Simulation summary

* ZrTiN (Pmn21), (100) surface, 7.8 Å film: PET-OMat-S (machine-learned potential) surface energy 2.08 J/m2
* orthorhombic SnO (Pmn2₁), free-standing 2D crystal, 3 ML: optB88-vdW cleavage energy 0.31 J/m2
* tetragonal HfO₂, (100) surface plane, 3.6 Å slab: revPBE (remark: doubtful: it includes the strain energy of another functional's geometry) surface energy 0.73 J/m2
* trigonal Se (P3₂21), Te_Se, 1-in-27 replacement: PET-OMat-S+D3(BJ) (machine-learned potential) substitution energy 0.01 eV
* trigonal PtS₂ (P-3m1), free-standing 2D crystal, 3 ML: PBE+D3(BJ) theoretical band gap 0.59 eV [experiment: PtS2 (1T layered, P-3m1): band gap = 1.03 eV (few layers, film, 3.8 nm, 77 K, STS)]
* monoclinic GaInSSe (Cm), Sb_S, 1-in-9 replacement: rSCAN (remark: doubtful: it includes the strain energy of another functional's geometry) substitution energy 2.32 eV
* hexagonal BiBaLi (P-62m): PBEsol theoretical smallest direct gap 0.446 eV
* cubic AlLiF₄ (P-43m), (110) surface plane, 8.8 Å slab: HSE06@PBE electron affinity 2.57 eV
* cubic Si₄Ge₃C (P-43m), Al_Si, 25% Al doping: PBEsol density of states within about 0.4 eV of the Fermi level 0.275 states/eV per atom
* tetragonal PtCo₂Fe₃ (P4/mmm), (110) surface plane, 3.9 Å slab: SevenNet-0 (machine-learned potential) surface energy 1.78 J/m2
* cubic SnAgAuCu (F-43m): r2SCAN volume 17.6 Å³/atom
* fcc Al, (111) surface plane, 18.7 Å slab: LDA surface energy 0.98 J/m2 [experiment: Al (Fm-3m): mean surface energy = 1.08 J/m² (at the melting point)]
* rhombohedral GaInAl₂O₆ (R3): MACE-MPA-0+D3(BJ) (machine-learned potential) formation energy -2.56 eV/atom
* rhombohedral Zn₄MnSe₅ (R3m): PBE volume 24.0 Å³/atom
* rhombohedral AlInSe₃ (R32), (10-10) surface plane, 5.9 Å slab: PET-OMat-S+D3(BJ) (machine-learned potential) surface energy 0.35 J/m2
* cubic AlNaCs₂Cl₆ (Fm-3m), Li_Na, 1-in-4 replacement: HSE06 theoretical widest gap near the Fermi level 5.563 eV, theoretical gap between filled and empty levels 5.563 eV
* hexagonal La₂O₃, F_O (6-fold site), +1.5% (0001) epitaxial strain, dopant fraction 1/18: SevenNet-0 (machine-learned potential) substitution energy -0.49 eV
* WC-type MoC, (11-20) surface plane, 8.7 Å slab: MACE-MPA-0 (machine-learned potential) surface energy 3.20 J/m2
* In2SeS (R3m): PBE+D3 (remark: doubtful: it includes the strain energy of another functional's geometry) formation energy -0.56 eV/atom
* cubic ordered Mn₃Si₀.₇₅Ge₀.₂₅ (Pm-3m): r2SCAN (remark: doubtful) volume 12.3 Å³/atom
* cubic ordered Zn₀.₂₅Cd₀.₇₅O (Pm-3m): PBEsol formation energy -1.08 eV/atom
* orthorhombic MoNb₂N₃ (Cmcm), (100) surface plane, 13.1 Å slab: PBE density of states within about 0.2 eV of the Fermi level 0.441 states/eV per atom
* tetragonal CaN₂ (I4/mmm), (100) surface plane, 7.2 Å slab: PET-OMAD-S (machine-learned potential) surface energy 0.63 J/m2
* rhombohedral SnCdTe₃ (R3m), (11-20) surface plane, 8.8 Å slab: PBE+D3(BJ) theoretical smallest direct gap 0.913 eV